1. La-Pt-Ga compound LaPtGa in P-6m2: r2SCAN V_zz(La) -8.68 ×10²¹ V/m², asymmetry parameter of the electric field gradient at La 0.00, modulus of the lanthanum nuclear quadrupole coupling e²Qq/h 43.2 MHz, maximum lanthanum nuclear quadrupole resonance (NQR) frequency 9.27 MHz, V_zz(Ga) 11.7 ×10²¹ V/m², asymmetry parameter of the electric field gradient at Ga 0.00
2. RhPt2Zn5 in I4/mmm: r2SCAN ε_2^inter(0.5 eV) 40, ε_2^inter(0.75 eV) 37, ε_2^inter(1 eV) 30, ε_2^inter(1.25 eV) 32, ε_2^inter(1.5 eV) 28, ε_2^inter(2 eV) 14
3. InGaTeSe in P3m1: r2SCAN+rVV10 11 component of the elastic stiffness tensor in Voigt notation 69.6 GPa, 12 component of the elastic stiffness tensor in Voigt notation 18.6 GPa, 13 component of the elastic stiffness tensor in Voigt notation 13.7 GPa, 33 component of the elastic stiffness tensor in Voigt notation 27.2 GPa, 44 component of the elastic stiffness tensor in Voigt notation 10.2 GPa, 14 component of the elastic stiffness tensor in Voigt notation 5.7 GPa
4. Ti-Ni-Pt compound TiNi4Pt7 in P-1: r2SCAN N_3d(E_F) of Ti in states/(eV·Ti atom) 0.54, N_3d(E_F) of Ni in states/(eV·Ni atom) 1.22, N_5d(E_F) of Pt in states/(eV·Pt atom) 0.58
5. erbium nickel aluminum germanide (Er3NiAl3Ge2) in P-62m: r2SCAN Ge 4s orbital occupancy per atom 1.2, Ge 4s-band center vs. E_F (occupied states) -9.26 eV, Ge 4p orbital occupancy per atom 3.0, Ge 4p-band center vs. E_F (occupied states) -3.17 eV
6. C6H2NF5 in Cc: r2SCAN+rVV10 cell volume per atom 10.2 Å³/atom [experimental value: volume = 10.79 Å³/atom (100 K, diffraction)]
7. Nb-Au-Ga compound Nb3AuGa2 in Cmmm: r2SCAN Nb 4d orbital occupancy per atom 4.3, Nb 4d-band center vs. E_F (occupied states) -2.20 eV, Au 5d orbital occupancy per atom 9.4, Au 5d-band center vs. E_F (occupied states) -5.44 eV, Ga 4s orbital occupancy per atom 1.1, Ga 4s-band center vs. E_F (occupied states) -7.20 eV
8. cesium rubidium iridium oxide (Cs2RbIrO4) in I-4m2: r2SCAN max. atomic-sphere spin moment m_s 0.67 μ_B
9. Fr2AsOF5 in I4mm: r2SCAN shear elastic modulus 5.8 GPa, modulus of elasticity 15.6 GPa, Poisson ratio (ν) 0.35, calculated density 5.33 g/cm3, K 17.6 GPa, A_U 0.03
10. Sc-Ni-In compound ScNi5In7 in Imm2: r2SCAN cell volume per atom 17.1 Å³/atom
11. C13H8Cl2O in C2/c: r2SCAN+rVV10 conduction-band effective mass 5.90 m₀
12. Ti-Cr-Fe compound Ti5CrFe4 in P4/mmm: r2SCAN bulk resistivity times mean free path along the axis where the product is largest 32.0 ×10⁻¹⁶ Ω m², transport spin polarization P_t 1 %
13. CeCl3F in C2/m: r2SCAN+rVV10 shifted to the HSE06 gap refractive index at 589 nm for light polarized at 7° to a 2.47, refractive index (589 nm, nearly ⊥ ab plane) 2.55, index of refraction along b at a wavelength of 589 nm 2.87
14. lanthanum palladium silicide (La3Pd4Si4) in Immm: r2SCAN Si 3p orbital occupancy per atom 2.9, Si 3p-band center vs. E_F (occupied states) -2.79 eV
15. Ba-Ag-Ga compound BaAg5Ga2 in Immm: r2SCAN K_0 63 GPa
16. Cu-Zn compound CuZn3 in Pmmn: r2SCAN mean imaginary part of the interband dielectric function from 800 to 2500 nm 3.9
17. SrVO3 in Cmcm: r2SCAN+U enthalpy of formation -2.88 eV per atom
18. Ti-Pd-Cu compound TiPd6Cu in P4/mmm: r2SCAN ε_2^inter(3 eV) 17, ε_2^inter(5 eV) 5.2
19. actinium plutonium oxide (Ac3PuO7) in Cmcm: r2SCAN+U absolute local spin moment on Pu including SOC 2.61 μ_B, total spin moment M_spin with spin–orbit coupling (SOC) 2.84 μB per formula unit
20. cesium gold thorium telluride (CsAuThTe3) in Cmcm: r2SCAN+rVV10 ΔE(VB1–VB2) 0.31 eV
21. Fe5Co6Ga in Immm: r2SCAN Fe 3d orbital occupancy per atom 6.6, Fe 3d-band center vs. E_F (occupied states) -3.46 eV, Co 3d orbital occupancy per atom 7.8, Co 3d-band center vs. E_F (occupied states) -2.72 eV, Ga 4s orbital occupancy per atom 1.3, Ga 4s-band center vs. E_F (occupied states) -7.86 eV
22. Hf-Ti-Zn compound HfTi2Zn9 in R-3m: r2SCAN N_5d(E_F) of Hf in states/(eV·Hf atom) 1.14, N_3d(E_F) of Ti in states/(eV·Ti atom) 0.96, N_3d(E_F) of Zn in states/(eV·Zn atom) 0.010
23. lithium chromium oxide (Li4CrO4) in Cmcm: r2SCAN+U shifted to the HSE06 gap index of refraction along a at a wavelength of 589 nm 1.89, index of refraction along b at a wavelength of 589 nm 1.79, refractive index along the c axis at 589 nm 1.85
24. MgNi4Zn8 in I4/mmm: r2SCAN N_3d(E_F) of Ni in states/(eV·Ni atom) 0.50, N_3d(E_F) of Zn in states/(eV·Zn atom) 0.008